Calculated properties

Na2PtO2 (Immm), +1% uniaxial strain along [001] by DFT-PBEsol → mean atomic volume 13.7 Å³ per atom [experiment: unstrained Na2PtO2 (Immm): volume 13.71 Å³/atom (diffraction)]
Sn5CdO6 (Cm, monoclinic), -1.5% uniaxial deformation along [100] by DFT (LDA) → mean atomic volume 16.5 Å³ per atom
Mo3NbN4 (P2/m, monoclinic) by DFT-r2SCAN → mean atomic volume 10.2 Å³ per atom
BiSbSeTe2 (Imm2), +0.75% uniaxial strain along [100] by DFT-PBE → mean atomic volume 31.4 Å³ per atom
ordered SrZr0.5Ti0.5O3 (Pmm2, orthorhombic) by SevenNet-0 (machine-learned potential) → mean atomic volume 13.8 Å³ per atom
TiMnSn4 (P6222) by DFT-PBE → mean atomic volume 21.6 Å³ per atom
GaB4N3P2 (R3m), +2% biaxial strain in the (0001) plane by PET-OMAD-S (machine-learned potential) → mean atomic volume 9.6 Å³ per atom
FeCo (Pm-3m, cubic), +1% uniaxial deformation along [111] by rSCAN → mean atomic volume 11.4 Å³ per atom [experiment: unstrained FeCo (Pm-3m): volume 11.66 Å³/atom (diffraction)]